marcasite-type RuP2 in Pnnm, orthorhombic, (100) plane strained biaxially by -1.5%
functional: DFT-PBEsol
lowest optical phonon at the zone centre (negative if imaginary): 189.8 cm⁻¹

ordered In0.5Al0.5N in Pmn2_1, orthorhombic
functional: RPBE+D3
volume: 13.0 Å³/atom

FeAlO3 in R32, rhombohedral, 4 GPa
functional: r2SCAN+rVV10
magnetic moment: 0.00 μB/atom
lab value: FeAlO3 (orthorhombic, Pna21) at ambient pressure: saturation moment per atom 0.08 μB (powder, approximate, spontaneous magnetization per Fe)

ScGaO3 in R32
functional: MACE-MPA-0 (machine-learned potential)
remark: without LO-TO splitting
highest zone-center phonon: 628 cm-1

TiSi2C2Sn in P3m1, trigonal
functional: rev-vdW-DF2
formation energy: 0.09 eV/atom

CaCNSb in R3m, rhombohedral, 1 GPa
functional: DFT-PBE
volume: 23.2 Å³/atom

ordered MnSe0.75Te0.25 in Pmm2, orthorhombic, uniaxially strained by -3.6% along [100]
functional: MACE-MPA-0 (machine-learned potential)
energy relative to the unstrained cell: 5.012 meV/atom
uniaxial stress, positive in tension: -2.118 GPa

Fe3PdN in Pm-3m, cubic, (001) plane strained biaxially by +3%
functional: MACE-MPA-0 (machine-learned potential)
energy relative to the unstrained cell: 14.28 meV/atom
mean in-plane stress, positive in tension: 6.451 GPa

CuSn3O4, two-dimensional (2D) nanosheet
functional: DFT (r2SCAN)
mean distance to the nearest neighbour: 2.054 Å
height between the outermost atoms: 2.421 Å
lattice constant a: 3.908 Å
lattice constant b: 7.301 Å
mean distance from the Cu site to its 4 nearest neighbours: 1.930 Å

ordered CsTlBr0.5Cl2.5 in I4mm, tetragonal, uniaxially strained by -3.6% along [100]
functional: DFT-PBEsol
energy relative to the unstrained cell: 1.944 meV/atom
uniaxial stress, positive in tension: -0.433 GPa

AlBN2 in Pm, monoclinic
functional: HSE06@PBE
calculated band gap: 2.69 eV

MnFeSe2 in P-4m2
functional: rev-vdW-DF2
volume: 18.1 Å³/atom

FePtNi in P3m1, trigonal, at the lattice parameters of FeCoNi
functional: DFT-PBEsol
remark: doubtful
density of states within about 0.2 eV of the Fermi level: 0.938 states/eV per atom
mean Fermi velocity: 3.746 10⁵ m/s
spin polarisation near the Fermi level: -16.23 %

GeSe, sheet
functional: rev-vdW-DF2
electron affinity: 3.49 eV

InSe, sheet
functional: hybrid DFT (HSE06)
ionization potential: 5.85 eV

KLaTe2 in R-3m, rhombohedral, uniaxially strained by -2% along [1-100]
functional: MACE-MPA-0 (machine-learned potential)
energy relative to the unstrained cell: 2.044 meV/atom
uniaxial stress, positive in tension: -0.781 GPa

fluorite-type SiO2 in Fm-3m, cubic
functional: HSE06@PBE
calculated band gap: 3.29 eV
lab value: SiO2 (phase not stated): band gap 9.0 eV (300 K)

4H-SiC in P6_3mc, hexagonal, +4.5% biaxial strain parallel to (0001), zero out-of-plane strain
functional: DFT-PBE
static dielectric constant: 11.1
lab value: unstrained SiC (4H, P63mc): static permittivity 10

cubic perovskite CsCdF3 in Pm-3m
functional: PET-OMat-S (machine-learned potential)
volume: 19.0 Å³/atom

CaIrO3-type Ga2O3
functional: DFT-PBEsol
remark: without LO-TO splitting
highest zone-center phonon: 630 cm-1
lab value: Ga2O3 (monoclinic beta, C2/m): highest zone-centre phonon 766.7 cm⁻¹ (single crystal, 300 K, Raman scattering)

La2RuGaO6 in P4/mmm, tetragonal, 3 GPa
functional: DFT-PBE
density of states within about 0.2 eV of the Fermi level: 0.317 states/eV per atom
spin polarisation near the Fermi level: -19.41 %
largest spin moment on one atom: 0.403 μB

CdSn3O4 in P4mm
functional: PBE0@PBE
calculated band gap: 1.59 eV

Ag2CrMn3O8 in R-3m, rhombohedral
functional: DFT (r2SCAN)
largest spin moment on one atom: 3.520 μB

CsCl-type LiHg
functional: DFT-PBEsol
density of states within about 0.2 eV of the Fermi level: 0.297 states/eV per atom
mean Fermi velocity: 11.85 10⁵ m/s